Simulation summary

Calculations on a Ca substitutional on Ba in BaCdP2O7 (space group P-1) (substitution level 1/4) with HSE06 yield a computed widest gap near the Fermi level of 5.705 eV and a computed gap between filled and empty levels of 5.705 eV.

With HSEsol, we obtain for a neutral Zn-on-Sn antisite defect in ordered Cd0.5Zn1.5SnO4 (space group R-3m) (supercell of 28 atoms) (remark: doubtful) a computed widest gap near the Fermi level of 0.875 eV.

Calculations on ordered Ga0.75Al0.25P0.5Sb0.5 (space group Amm2) with HSE06 yield a computed widest gap near the Fermi level of 0.916 eV and a computed gap between filled and empty levels of 0.916 eV.

Calculations on a neutral Sr-on-Mg antisite defect in SrCaMgPSb (space group Cc) (supercell of 30 atoms) with CAM-B3LYP yield a computed widest gap near the Fermi level of 4.315 eV and a computed gap between filled and empty levels of 4.315 eV.

Experiment gives undoped ZnO (phase not stated) a band gap of 3.37 eV (direct, bulk, approximate). With HSE06, we obtain for an Al substitutional on Zn (site 4 of 5) in ZnO (space group P3m1) (substitution level 1/15) a computed widest gap near the Fermi level of 1.840 eV and a computed gap between filled and empty levels of 0.000 eV.

In experiments on undoped Cd4GeSe6 (Cc), the band gap is 1.77 eV (single crystal, direct, photocurrent quantum yield spectra). With HSE06, we obtain for a Ga substitutional on Cd (site 2 of 4) in Cd4GeSe6 (space group Cc) (substitution level 1/16) a computed widest gap near the Fermi level of 1.342 eV and a computed gap between filled and empty levels of 0.000 eV.

With r2SCAN+D3(BJ), we obtain for Sc3PdAg3O8 (space group C2/m) a computed widest gap near the Fermi level of 1.253 eV and a computed gap between filled and empty levels of 1.253 eV.

Measurements on GeSe2 (amorphous, glass) find an optical gap of 2.24 eV (approximate). With r2SCANh, we obtain for GeSe2 (space group I-42d) a computed widest gap near the Fermi level of 2.662 eV and a computed gap between filled and empty levels of 2.662 eV.

Calculations on BaSi2TeO8 (space group C2/m) with r2SCAN yield a computed widest gap near the Fermi level of 3.384 eV and a computed gap between filled and empty levels of 3.384 eV.

Calculations on a Mn substitutional on Ge (site 2 of 3) in CaGeO3 wollastonite (space group P-1) (substitution level 1/6) with HSE06 yield a computed widest gap near the Fermi level of 3.054 eV, a computed gap between filled and empty levels of 3.054 eV, a net spin moment of the cell of 3 μB and a largest spin moment on one atom of 2.468 μB.

With HISS, we obtain for Si substituting for P in In7P3As4 (space group R3) (1 in 6) a computed widest gap near the Fermi level of 1.047 eV and a computed gap between filled and empty levels of 0.000 eV.

Calculations on C substituting for S (site 3 of 3) in Cu2HgSiS4 (space group Pmn21) (6.25% C) with RS-DDH+SOC yield a computed widest gap near the Fermi level of 0.856 eV and a computed gap between filled and empty levels of 0.842 eV.

With HSE06, we obtain for a neutral N vacancy (next to 1 Al and 3 In) in ScIn4AlN6 (space group C2) (36-atom cell) a computed widest gap near the Fermi level of 1.955 eV and a computed gap between filled and empty levels of 0.000 eV.

Measurements on Cd0.4Zn0.6Te (alloy, zinc blende, F-43m) find an optical gap of 1.7 eV (film, direct; thermally evaporated, annealed at 400 C in Ar, UV-VIS-NIR spectroscopy). Calculations on ordered Cd0.4Zn0.6Te (space group R3m) with r2SCAN yield a computed widest gap near the Fermi level of 1.284 eV and a computed gap between filled and empty levels of 1.284 eV.

Measurements on YTaO4 (C2/c) find an optical gap of 5.0 eV (single crystal, absorption edge from Tauc plots of polarized transmittance). Calculations on M-type YTaO4 with mBJ yield a computed widest gap near the Fermi level of 5.301 eV and a computed gap between filled and empty levels of 5.301 eV.

With M05, we obtain for Rb2CdPb (space group Cmcm) a computed widest gap near the Fermi level of 1.001 eV and a computed gap between filled and empty levels of 1.001 eV.

With WC, we obtain for a neutral Li vacancy (site 3 of 3) in Li3CuCl4 (space group R3m) (32-atom cell) a computed widest gap near the Fermi level of 2.716 eV and a computed gap between filled and empty levels of 0.000 eV.

Calculations on the neutral Cd vacancy (site 2 of 4) in ordered CdS0.5Te0.5 (space group Cm) (supercell of 32 atoms) with optPBE-vdW yield a computed widest gap near the Fermi level of 0.415 eV and a computed gap between filled and empty levels of 0.000 eV.

Calculations on ordered Sn0.5Ge0.5SSe (space group P3m1) with HSE06+D3(BJ) yield a computed widest gap near the Fermi level of 0.752 eV and a computed gap between filled and empty levels of 0.752 eV.

Calculations on AgCN4H4 (space group P-1) with DD-RSH-CAM yield a computed widest gap near the Fermi level of 5.603 eV and a computed gap between filled and empty levels of 5.603 eV.

With HSE12s, we obtain for an Al substitutional on Si (site 4 of 4) in HfSi2C3 (space group P3m1) (6.25% Al substitution) (remark: doubtful) a computed widest gap near the Fermi level of 1.586 eV, a net spin moment of the cell of 0.000 μB and a largest spin moment on one atom of 0.000 μB.

With LDA, we obtain for RbAgO2 (space group Pmmm) a computed widest gap near the Fermi level of 0.692 eV and a computed gap between filled and empty levels of 0.692 eV.

Experiment gives undoped MgGeO3 (Pbca) an optical gap of 5.68 eV (polycrystal, 295 K, diffuse reflectance). With DD-r2SCANH, we obtain for a Sn substitutional on Mg in ilmenite-type MgGeO3 (substitution level 1/8) (remark: doubtful) a computed widest gap near the Fermi level of 4.065 eV.

In the lab, undoped CuGaSe2 (chalcopyrite, I-42d) shows a band gap of 1.68 eV. Calculations on a Re substitutional on Cu in chalcopyrite CuGaSe2 (substitution level 1/8) with HSE06 yield a computed widest gap near the Fermi level of 0.731 eV and a computed gap between filled and empty levels of 0.093 eV.

Calculations on an As substitutional on Fe in rhombohedral BiFeO3 (substitution level 1/8) with HSE06 yield a computed widest gap near the Fermi level of 2.094 eV, a computed gap between filled and empty levels of 2.094 eV, a net spin moment of the cell of 5 μB and a largest spin moment on one atom of 4.088 μB.

With HSE06, we obtain for a Tl substitutional on Cd (site 5 of 5) in Cd5ZnSe5Te (space group Pmm2) (substitution level 1/10) a computed widest gap near the Fermi level of 0.440 eV and a computed gap between filled and empty levels of 0.000 eV.

With GW (G0W0 from r2SCAN), we obtain for PbSnSSe (space group Cm) a computed widest gap near the Fermi level of 0.995 eV and a computed gap between filled and empty levels of 0.995 eV.

Calculations on Ba3SiI2 (space group Fddd) with HISS yield a computed widest gap near the Fermi level of 0.684 eV and a computed gap between filled and empty levels of 0.684 eV.

With r2SCAN, we obtain for a neutral Se-on-S antisite in Zn4SSe3 (space group I-42m) (32-atom cell) a computed widest gap near the Fermi level of 2.034 eV and a computed gap between filled and empty levels of 2.034 eV.

Calculations on a neutral Sr vacancy (12-fold site) in Sr3Mn2O7 (space group I4/mmm) (48-atom cell) with CAM-B3LYP (remark: not the ground state) yield a computed widest gap near the Fermi level of 3.609 eV, a computed gap between filled and empty levels of 3.609 eV, a net spin moment of the cell of 22 μB and a largest spin moment on one atom of 2.805 μB.

Calculations on pyrite-type GeN2 (space group Pa-3) with HISS yield a computed widest gap near the Fermi level of 4.624 eV and a computed gap between filled and empty levels of 4.624 eV.

With HSE06, we obtain for Be3Cd12AsSe14 (space group I-4) a computed widest gap near the Fermi level of 1.157 eV, a computed gap between filled and empty levels of 0.238 eV and a largest spin moment on one atom of 0.279 μB.